Computed values

Formula; Space group; System; Method; Calculated band gap [eV]; observed
BiSbSi2O7; C2; -; DD-r²SCANH; 4.14; -
YAuCuSi2; I-4m2; (100) surface, 10.1 Å film; HSEsol; 0.00; -
Pd2NiAu; R-3m; (11-20) surface, 5.5 Å film; HSE12s; 0.00; -
HfSSe; C2/m; sheet, 3-layer stack; rVV10; 0.66; -
ilmenite-type ZnSnO3; R-3; (11-20) face, 8.0 Å thick film; HSE06; 3.12; bulk ZnSnO3 (R-3): band gap = 3.7 eV (powder, optical absorption)
Ti5Ru6As; -; (001) film, about 13 Å thick, orientation given in the ordered crystal's axes, with vanadium in place of the outermost titanium; r2SCAN; 0.00; -
RbCO2; Pbam; -; sX-LDA; 4.59; -
Sc2Hf3ZrZn6; I4mm; -; HSE12s; 0.00; -
orthorhombic Ti3Sn; -; (010) face, 5.2 Å thick film; HSE06; 0.00; -
Ir4PtAl5; P4/mmm; (110) face, 4.1 Å thick film; r2SCAN; 0.00; -
Hf3ZrMn4Rh4Ge4; P-43m; -; HSE06; 0.93; -
ordered AgCl0.5Br0.5; Fmm2; (010) face, 5.9 Å thick film; WC; 1.91; -
Hf2TaSi2; -; (100) film, about 14 Å thick, orientation given in the ordered crystal's axes, with titanium in place of the outermost hafnium; r2SCAN; 0.00; -
LaAuAs; -; (11-20) film, about 9 Å thick, orientation given in the ordered crystal's axes, with nickel in place of the outermost gold; HISS; 0.00; -
Ti3Ru4Al; I4/mmm; -; r²SCAN+D3(BJ)-ATM; 0.00; -
PdSn; P63/mmc; (10-10) face, 3.5 Å thick film; HISS; 0.00; bulk PdSn (B31, Pnma): band gap = 0 eV (a metal, no gap)
Sr3Fe2SnO9; P-3m1; -; rMS-RPBEl; 0.00; -
Sc2RuCo; Fm-3m; -; AM05; 0.00; -
BeZn2S3; Imm2; (010) face, 21.9 Å thick film; r2SCAN; 3.42; -
alpha-USi2; -; -; HSE06; 0.00; -
ordered Hf0.4Zr0.6N; I4/mmm; -; vdW-DF2; 0.00; -
WMoIrAg; Pmma; (001) face, 9.8 Å thick film; HSEsol; 0.00; -
MnPt6Ni5; P2/m; (001) face, 12.9 Å thick film; PBEsol; 0.00; -
USb; Fm-3m; (001) face, 15.2 Å thick film; r2SCAN; 0.00; bulk USb (NaCl type, Fm-3m): band gap = 0 eV (metallic, no gap)